Simulation summary

In the lab, AgSbS2 (phase not stated) shows a formation enthalpy of -103 kJ/mol (298 K, EMF). Calculations on silver antimony sulfide (Pnma) with DFT (r2SCAN) yield an energy of formation of -0.27 eV/atom.
Calculations on ordered Sc0.625Al0.375N (P4mm) with SG4 yield an energy of formation of -1.61 eV/atom.
With hybrid DFT (HSE06), we obtain for AgBiOSe (P4/nmm) (+3% biaxial (110) strain at constant perpendicular cell length) a calculated smallest direct gap of 1.007 eV, an energy relative to the unstrained cell of 17.83 meV/atom and a mean in-plane stress, positive in tension of 4.641 GPa.
With DFT (PBEsol), we obtain for Mg2Zn3S4Se (Imm2) a mean electron mass of 0.18 m_e.
Calculations on CuHfInPt (F-43m) with DFT (PBEsol) (remark: without LO-TO splitting) yield a top optical phonon of 155 cm-1.
Calculations on AuRhScZn (Pmmm) with DFT (PBEsol) yield a bulk modulus of 151 GPa.
Measurements on unstrained Cu2ZnSnSe4 (I-4) find a highest zone-centre phonon of 236 cm⁻¹ (powder, Raman). With GAM, we obtain for Cu2ZnSnSe4 (I-42m) (+2% biaxial strain in the (110) plane) (remark: without LO-TO splitting) a top optical phonon of 200 cm-1.
With rVV10, we obtain for MnSnSr (P4/nmm) a net moment of 0.00 μB/atom.
With optB86b-vdW, we obtain for ordered GaP0.2Sb0.8 (R3m) (remark: doubtful: it includes the strain energy of another functional's geometry) an energy of formation of -0.13 eV/atom.
With DD-RSH-CAM, we obtain for F6KNaTi (P312) ((10-10)-plane biaxial strain: +1%) a calculated band gap of 12.58 eV.
With WC, we obtain for InPt2Sc (Cmcm) a density of states within about 0.2 eV of the Fermi level of 0.492 states/eV per atom.
With DFT (r2SCAN), we obtain for AlHfInNb (P4mm) a density of 9.043 g/cm³, a mean distance to the nearest neighbour of 2.894 Å, a lattice constant a of 2.985 Å, a lattice constant c of 8.513 Å and a mean distance from the Nb site to its 12 nearest neighbours of 2.969 Å.
With DFT (r2SCAN), we obtain for CuHf2Nb2 (I4/mmm) a phonon-limited resistivity at 300 K of 30.9 μΩ cm.
With hybrid DFT (HSE06), we obtain for O6Os2Sr (P-31m) ((0001)-plane biaxial strain: +1%) a volume of 14.0 Å³/atom.
Calculations on SiV (Pnma) (at the lattice parameters of TiSi) with DFT (r2SCAN) yield a mean distance to the nearest neighbour of 2.491 Å and a mean distance from the V site to its 7 nearest neighbours of 2.612 Å.
Calculations on HfNi2Si2 (I4/mmm) (-2% uniaxial strain along [001]) with MS-B86bl yield a density of states within about 0.2 eV of the Fermi level of 0.466 states/eV per atom, an energy relative to the unstrained cell of 2.336 meV/atom and a uniaxial stress, positive in tension of -3.141 GPa.
Calculations on BiSbSe6Y2 (Pm) (at the lattice parameters of Y2BiSbS6) with DFT (r2SCAN) (remark: doubtful) yield a mean electronic relative permittivity of 12.55 and a long-wavelength refractive index (mean over directions) of 3.543.
With hybrid DFT (HSE06), we obtain for GaInMgSc (Pmmm) a calculated band gap of 0.00 eV.
With AM05, we obtain for SrPdZn2In (Imm2) a calculated band gap of 0.00 eV.
Calculations on OSc3W (Pm-3m) with DFT (LDA) (remark: without LO-TO splitting) yield a top optical phonon of 491 cm-1.
Calculations on tungsten digermanide (I4/mmm) with HISS+SOC yield a calculated band gap of 0.00 eV.
With optB88-vdW, we obtain for MgCd3S3Se (P3m1) (at 4 GPa) a volume of 24.6 Å³/atom.
Calculations on BrF2IRb2 (Cmcm) with N12 yield a shear modulus (Hill average) of 6.14 GPa, a Young's modulus (Hill average) of 16.39 GPa, a highest zone-centre vibration of the computed cell of 269.1 cm⁻¹, a Poisson's ratio (Hill average) of 0.334, a longitudinal speed of sound in a polycrystal of 2.483 km/s and a transverse speed of sound in a polycrystal of 1.241 km/s.
Calculations on C3Si2W (Imm2) with DFT (PBEsol) yield a volume of 11.2 Å³/atom.
Calculations on Ag2CuS4Sb (I-42m) with PET-OMat-S (machine-learned potential) yield a volume of 22.9 Å³/atom.
With SevenNet-l3i5 (machine-learned potential), we obtain for CaLaNi2Si4 (Amm2) a bulk modulus of 103 GPa.
Calculations on AlGaO4Po (I-4m2) with DFT (PBEsol) yield an energy of formation of -1.79 eV/atom.
With hybrid DFT (HSE06), we obtain for BiCs2Li4Sb (Pmm2) a calculated band gap of 1.10 eV.
Calculations on BiSbSeTe2 (P2/m) (uniaxially strained by -0.75% along [010]) with r2SCAN+D3(BJ) (remark: without LO-TO splitting) yield a top optical phonon of 173 cm-1.
Calculations on CHf2N3V2 (Cmmm) with r2SCAN+rVV10 yield a density of states within about 0.2 eV of the Fermi level of 0.477 states/eV per atom.
Calculations on Ba2CaO3 (C2/c) (+3.6% shear strain between [001] and [010]) with DFT (LDA) yield a calculated smallest direct gap of 3.028 eV.
With DFT (LDA), we obtain for LaZrNi4Ga2 (P-6m2) a density of states within about 0.2 eV of the Fermi level of 0.737 states/eV per atom.